{"compound": "La2Ru2SiGe", "space_group": "Imma", "method": "r2SCAN+SOC", "mean atomic volume [Å3/atom]": 21.9}
{"compound": "hexagonal Mo3Ti3Ge2Si", "space_group": "P-62m, #189", "method": "GGA-PBEsol", "mean atomic volume [Å3/atom]": 15.1}
{"compound": "cubic Rb3SbSe4", "space_group": "I-43m, #217", "method": "LDA", "mean atomic volume [Å3/atom]": 32.2}
{"compound": "tetragonal Ga2Se3", "space_group": "I41md, #109", "system": "(001) biaxial strain, ε = +2.4%", "measured": "unstrained Ga2Se3 (Cc): volume = 24.56 Å³/atom (diffraction)", "method": "LDA", "mean atomic volume [Å3/atom]": 28.0}
{"compound": "rhombohedral InF3", "space_group": "R-3c, #167", "measured": "volume = 15.19 Å³/atom (diffraction)", "method": "PET-OMAD-S (machine-learned potential)", "mean atomic volume [Å3/atom]": 15.3}
{"compound": "tetragonal InWZr2", "space_group": "P4/mmm, #123", "method": "HSE", "mean atomic volume [Å3/atom]": 20.4}
{"compound": "monoclinic ordered InP0.4As0.4Sb0.2", "space_group": "Cm, #8", "system": "-0.8% axial strain in the [100] direction", "method": "GGA-PBEsol", "mean atomic volume [Å3/atom]": 28.1}
{"compound": "NbMo2C", "space_group": "Cmcm", "method": "HSE12s", "mean atomic volume [Å3/atom]": 13.0}
{"compound": "cubic Rh", "space_group": "Fm-3m, #225", "measured": "volume = 13.75 Å³/atom (diffraction)", "method": "GGA-PBEsol", "mean atomic volume [Å3/atom]": 13.5}
{"compound": "W2VB4", "space_group": "Immm", "method": "r²SCAN", "mean atomic volume [Å3/atom]": 9.3}
{"compound": "orthorhombic SnHgAg2S2Se2", "space_group": "Fmm2, #42", "system": "(001) biaxial strain, ε = +2.4%", "method": "BEEF-vdW", "mean atomic volume [Å3/atom]": 28.5}
{"compound": "monoclinic PdKNa2Cl5F", "space_group": "Cm, #8", "method": "SevenNet-l3i5 (machine-learned potential)", "mean atomic volume [Å3/atom]": 25.8}
{"compound": "trigonal Al2InPSb2", "space_group": "P3m1, #156", "method": "PET-MAD-S 1.6 (machine-learned potential)", "mean atomic volume [Å3/atom]": 28.0}
{"compound": "TeSe2", "space_group": "C2", "method": "rVV10", "remark": "doubtful: it relaxed to a cell whose proportions differ from the given one's by over 8%", "mean atomic volume [Å3/atom]": 29.2}
{"compound": "monoclinic ordered MgHfAs0.5P1.5", "space_group": "Pm, #6", "system": "at 6 gigapascals", "method": "r2SCAN+D3(BJ)", "mean atomic volume [Å3/atom]": 17.8}
{"compound": "monoclinic CdCu2GeSSe3", "space_group": "Cm, #8", "method": "BEEF-vdW", "mean atomic volume [Å3/atom]": 23.6}
{"compound": "tetragonal AlMn2Ge", "space_group": "I4mm, #107", "method": "r²SCAN", "remark": "doubtful: the cells may be in different spin or electronic states, so their differences needn't come from the stated change", "mean atomic volume [Å3/atom]": 13.3}
{"compound": "orthorhombic SrAu2GeSn", "space_group": "Imm2, #44", "method": "HSE", "mean atomic volume [Å3/atom]": 23.0}
{"compound": "alpha-GeTe", "system": "+0.5% axial strain in the [1-100] direction", "measured": "unstrained GeTe (Fm-3m): volume = 27.27 Å³/atom (diffraction)", "method": "LDA", "mean atomic volume [Å3/atom]": 26.1}
{"compound": "Heusler MnCo2Sb", "method": "SCAN+rVV10", "mean atomic volume [Å3/atom]": 13.2}
{"compound": "Y2C electride", "space_group": "R-3m, #166", "system": "(0001) biaxial strain, ε = +0.8%", "measured": "unstrained Y2C (R-3m): volume = 22.71 Å³/atom (diffraction)", "method": "r2SCAN+D3(BJ)-ATM", "mean atomic volume [Å3/atom]": 23.2}
{"compound": "Rb2LiRhBr6", "space_group": "P-3m1", "system": "+2% uniaxial strain along [11-20]", "method": "GGA-PBEsol", "mean atomic volume [Å3/atom]": 29.6}
{"compound": "Ga2CO", "space_group": "R-3m", "method": "r2SCAN+rVV10", "mean atomic volume [Å3/atom]": 10.9}
{"compound": "2H-SiC", "space_group": "P63mc", "measured": "volume = 10.34 Å³/atom (diffraction)", "method": "SCAN+rVV10", "mean atomic volume [Å3/atom]": 10.3}
{"compound": "tetragonal Cu2ScO4", "space_group": "I41/a, #88", "method": "MACE-MPA-0 (machine-learned potential)", "mean atomic volume [Å3/atom]": 10.2}
{"compound": "Ta6O", "space_group": "C2/m", "system": "+2.4% biaxial strain in the (001) plane", "method": "r²SCAN", "mean atomic volume [Å3/atom]": 16.7}
{"compound": "tetragonal CdAuCuSiTe4", "space_group": "I-4, #82", "method": "HSE", "mean atomic volume [Å3/atom]": 29.5}
{"compound": "Al2BAs3", "space_group": "P3m1", "system": "+1% uniaxial strain along [0001]", "method": "PET-OMAD-S (machine-learned potential)", "mean atomic volume [Å3/atom]": 19.9}
{"compound": "tetragonal MoTi2Zn", "space_group": "P4/mmm, #123", "method": "r²SCAN", "mean atomic volume [Å3/atom]": 15.7}
{"compound": "tetragonal Bi2SnCd", "space_group": "I-42d, #122", "method": "GGA-PBEsol", "mean atomic volume [Å3/atom]": 37.5}
{"compound": "SnPbGeSi", "space_group": "I212121", "method": "r²SCAN", "mean atomic volume [Å3/atom]": 29.0}
{"compound": "BaSrScSbO6", "space_group": "F-43m", "method": "LDA", "mean atomic volume [Å3/atom]": 13.1}